{"formula": "Co3Si", "sg": "P63/mmc", "case": "-1.2% uniaxial strain along [0001]", "xc": "MS-B86bl", "average DOS within approximately ±0.2 eV of the Fermi level [states/eV per atom]": 0.803, "energy relative to the unstrained structure [meV per atom]": 2.221, "tension-positive uniaxial stress [GPa]": -5.783}
{"formula": "Zn2SeTe", "sg": "P3m1, No. 156", "xc": "PET-MAD-S 1.6 (machine-learned potential)", "cell volume per atom [Å^3/atom]": 25.6}
{"formula": "CdB2SiO6", "sg": "R-3, No. 148", "xc": "PBEsol", "elastic stiffness constant C13 [GPa]": 99.32, "elastic stiffness constant C33 [GPa]": 190.3, "elastic stiffness constant C44 [GPa]": 48.02, "Voigt-Reuss-Hill Poisson ratio ν_VRH": 0.297, "longitudinal sound speed in the polycrystalline material [km/s]": 7.701, "polycrystalline shear wave velocity [km/s]": 4.137}
{"formula": "Ca2CdSeO6", "sg": "R-3, No. 148", "xc": "SCAN+rVV10", "cell volume per atom [Å^3/atom]": 12.0}
{"formula": "Mg5S4Te", "sg": "I-4m2, No. 119", "xc": "PBEsol", "θD from elastic constants [K]": 286.4}
{"formula": "CaPb4S5", "sg": "Immm", "xc": "PET-OMAD-S (machine-learned potential)", "lowest optical phonon frequency at Γ (imaginary shown as negative) [1/cm]": 38.37}
{"formula": "MgHgO2", "sg": "R-3m, No. 166", "xc": "r2SCAN+D3(BJ)", "cell volume per atom [Å^3/atom]": 13.1}
{"formula": "Al4GaNPAs3", "sg": "Cm", "xc": "PBEsol", "cell volume per atom [Å^3/atom]": 19.4}
{"formula": "hexagonal diamond tin", "case": "under biaxial strain of -1.5% in the (0001) plane, other dimensions fixed", "xc": "r2SCAN", "average DOS within approximately ±0.2 eV of the Fermi level [states/eV per atom]": 0.024, "energy relative to the unstrained structure [meV per atom]": 5.482, "average of the two in-plane principal stresses (tension taken as positive) [GPa]": -1.736}
{"formula": "Zr2MoPt", "sg": "Fm-3m, No. 225", "xc": "r2SCAN+rVV10+SOC", "cell volume per atom [Å^3/atom]": 18.1}
{"formula": "CaN2Cl2", "sg": "C2/m, No. 12", "xc": "MACE-MPA-0+D3(BJ) (machine-learned potential)", "lowest optical phonon frequency at Γ (imaginary shown as negative) [1/cm]": 46.17}
{"formula": "Cd3Be2SSe4", "sg": "R3m, No. 160", "xc": "HSE06", "effective mass of electrons [m₀]": 0.18}
{"formula": "BaZnGe", "sg": "P63/mmc, No. 194", "case": "biaxial ε∥ = +2.4%, (0001) plane", "xc": "r2SCAN", "lowest optical phonon frequency at Γ (imaginary shown as negative) [1/cm]": 64.75}
{"formula": "Cu2O", "sg": "Pn-3m", "case": "+3% uniaxial strain along [110]", "xc": "r2SCAN", "cell volume per atom [Å^3/atom]": 12.8, "experimental value": "unstrained Cu2O (Pn-3m): volume 12.97 Å³/atom (diffraction)"}
{"formula": "YAu4Ag2", "sg": "I4/mmm", "xc": "PBEsol", "elastic stiffness constant C33 [GPa]": 210.2, "elastic stiffness constant C44 [GPa]": 19.20, "Voigt-Reuss-Hill Poisson ratio ν_VRH": 0.394, "longitudinal sound speed in the polycrystalline material [km/s]": 3.493, "polycrystalline shear wave velocity [km/s]": 1.463, "θD from elastic constants [K]": 185.4}
{"formula": "Na4RaP2", "sg": "R-3m", "xc": "r2SCAN+SOC", "cell volume per atom [Å^3/atom]": 26.2}